First-principles data

[revPBE] PdNi [P-3m1], -3% biaxial strain in the (0001) plane, other dimensions held: mean density of states in a window of roughly ±0.2 eV centred on EF = 1.785 states/eV per atom, Fermi velocity averaged over the Fermi surface = 2.349 10⁵ m/s, spin polarization near EF = -71.38 %, highest spin magnetic moment among all atomic sites = 0.819 μ_B
[DFT (LDA)] Mg2PtPd [Fm-3m, No. 225], +1% axial strain in the [111] direction: mean density of states in a window of roughly ±0.2 eV centred on EF = 0.356 states/eV per atom, Fermi velocity averaged over the Fermi surface = 7.931 10⁵ m/s
[DFT-PBEsol] MoGeSi [I4mm, No. 107], ε_biax = -1.5% in the (001) plane: mean density of states in a window of roughly ±0.2 eV centred on EF = 0.146 states/eV per atom, E(ε) − E(0) = 9.358 meV per atom, average in-plane normal stress (+ tensile, − compressive) = -7.146 GPa
[MS2] Nb2WMoS6Se2, 2D sheet, in-plane εxx = εyy = +1.5%: mean density of states in a window of roughly ±0.2 eV centred on EF = 0.497 states/eV per atom
[DFT-r2SCAN] PtNi3Ge2Si2 [Pm, No. 6]: mean density of states in a window of roughly ±0.2 eV centred on EF = 0.275 states/eV per atom
[SCAN] rutile tantalum dioxide, P = 6 GPa: mean density of states in a window of roughly ±0.2 eV centred on EF = 0.329 states/eV per atom
[PBE+D3(BJ)] SnTiS2Se2 [P3m1, No. 156]: mean density of states in a window of roughly ±0.2 eV centred on EF = 0.529 states/eV per atom
[DFT-PBE] MgPd6Au [P4/mmm, No. 123]: mean density of states in a window of roughly ±0.2 eV centred on EF = 1.020 states/eV per atom
[MS2] thallium monoselenide [P6_3/mmc, No. 194], from an initial WZ structure: mean density of states in a window of roughly ±0.2 eV centred on EF = 0.509 states/eV per atom, Fermi velocity averaged over the Fermi surface = 5.585 10⁵ m/s
[WC] ordered ZrSi0.5Ge0.5 [Pmmm, No. 47]: mean density of states in a window of roughly ±0.2 eV centred on EF = 0.432 states/eV per atom
[DFT (LDA)] dicobalt boride [I4/mcm, No. 140]: mean density of states in a window of roughly ±0.2 eV centred on EF = 1.086 states/eV per atom, spin polarization near EF = -46.89 %, highest spin magnetic moment among all atomic sites = 0.795 μ_B [observed: ordered moment = 0.8 μB (tetragonal CuAl2-type, for Co)]
[DFT-PBEsol] Co2Ni2TiGe [P3m1, No. 156], P = 5 GPa: mean density of states in a window of roughly ±0.2 eV centred on EF = 0.704 states/eV per atom
[DFT-PBEsol] LaTiO2Te [P4/mmm, No. 123]: mean density of states in a window of roughly ±0.2 eV centred on EF = 0.398 states/eV per atom
[DFT-PBE] α-tantalum, P = 2 GPa: mean density of states in a window of roughly ±0.2 eV centred on EF = 1.334 states/eV per atom, Fermi velocity averaged over the Fermi surface = 5.950 10⁵ m/s
[DFT-r2SCAN] SrPd2As2 [I4/mmm], +3% biaxial strain in the (001) plane, other dimensions held (remark: doubtful: the k-mesh, or the interpolation on it, may be too coarse): mean density of states in a window of roughly ±0.2 eV centred on EF = 0.407 states/eV per atom
[DFT-PBEsol] ordered W0.5Mo0.5N [Pmm2, No. 25], ε_biax = -3% in the (100) plane (remark: doubtful: the k-mesh, or the interpolation on it, may be too coarse): mean density of states in a window of roughly ±0.2 eV centred on EF = 0.493 states/eV per atom
[LAK] CoPtSi4 [P4/mmm, No. 123]: mean density of states in a window of roughly ±0.2 eV centred on EF = 0.200 states/eV per atom
[DFT-r2SCAN] Ti2VCu3 [P3m1, No. 156], P = 15 GPa: mean density of states in a window of roughly ±0.2 eV centred on EF = 0.794 states/eV per atom
[DFT-PBEsol] GdFe2Ge2 [I4/mmm]: mean density of states in a window of roughly ±0.2 eV centred on EF = 0.995 states/eV per atom, highest spin magnetic moment among all atomic sites = 6.815 μ_B
[DFT-PBE] rock-salt mercury telluride [Fm-3m, No. 225]: mean density of states in a window of roughly ±0.2 eV centred on EF = 0.634 states/eV per atom, Fermi velocity averaged over the Fermi surface = 7.575 10⁵ m/s
[DFT-PBEsol] TaMoN [P3m1]: mean density of states in a window of roughly ±0.2 eV centred on EF = 0.611 states/eV per atom, Fermi velocity averaged over the Fermi surface = 5.592 10⁵ m/s, orientationally averaged unscreened plasma frequency = 6.676 eV, ab-plane unscreened plasma frequency = 6.375 eV, bare c-axis plasma frequency ωp,c = 7.241 eV, ρ × λ (directional average) = 6.773 10⁻¹⁶ Ω m²
[PW91] CaCdO2 [P4/mmm], on the lattice of CaCuO2 (remark: doubtful: the k-mesh, or the interpolation on it, may be too coarse): mean density of states in a window of roughly ±0.2 eV centred on EF = 0.144 states/eV per atom
[DFT-PBEsol] B2 MnPd (remark: not the ground state): mean density of states in a window of roughly ±0.2 eV centred on EF = 0.585 states/eV per atom, spin polarization near EF = -55.24 %, highest spin magnetic moment among all atomic sites = 3.871 μ_B [observed: MnPd (P4/mmm): ordered moment = 4.4 μB (for Mn, neutron diffraction)]
[r2SCAN+rVV10] PdAu [R-3m, No. 166], (10-10) biaxial strain, ε∥ = -1.5%, ε⊥ = 0: mean density of states in a window of roughly ±0.2 eV centred on EF = 0.570 states/eV per atom, Fermi velocity averaged over the Fermi surface = 5.572 10⁵ m/s, E(ε) − E(0) = 9.723 meV per atom, average in-plane normal stress (+ tensile, − compressive) = -6.711 GPa
[DFT-PBE] Ti2Sn2TeS3Se4, 2D sheet: mean density of states in a window of roughly ±0.2 eV centred on EF = 0.223 states/eV per atom
[DFT (LDA)] B2 YIr [Pm-3m] (remark: doubtful): mean density of states in a window of roughly ±0.2 eV centred on EF = 0.242 states/eV per atom, Fermi velocity averaged over the Fermi surface = 2.358 10⁵ m/s
[PW91] Ge3S2Te3Se, sheet: mean density of states in a window of roughly ±0.2 eV centred on EF = 0.468 states/eV per atom
[DFT-r2SCAN] CuWMoAl [F-43m, No. 216], in the unit cell of TiWMoAl: mean density of states in a window of roughly ±0.2 eV centred on EF = 0.505 states/eV per atom, Fermi velocity averaged over the Fermi surface = 5.384 10⁵ m/s
[MS2] PtAu [P-6m2], -0.5% uniaxial strain along [0001]: mean density of states in a window of roughly ±0.2 eV centred on EF = 0.520 states/eV per atom, Fermi velocity averaged over the Fermi surface = 7.116 10⁵ m/s, E(ε) − E(0) = 0.214 meV per atom, stress along the uniaxial loading direction (positive for tension) = -1.119 GPa
[DFT-PBE] rhombohedral Sb [R-3m], +1.5% biaxial strain in the (11-20) plane (remark: doubtful: the k-mesh, or the interpolation on it, may be too coarse): mean density of states in a window of roughly ±0.2 eV centred on EF = 0.074 states/eV per atom
[r2SCAN+rVV10] NbSe2 [P63/mmc], at 3 GPa: mean density of states in a window of roughly ±0.2 eV centred on EF = 0.850 states/eV per atom
[DFT-PBEsol] ordered GaP0.5Sb0.5 [R3m, No. 160]: mean density of states in a window of roughly ±0.2 eV centred on EF = 0.036 states/eV per atom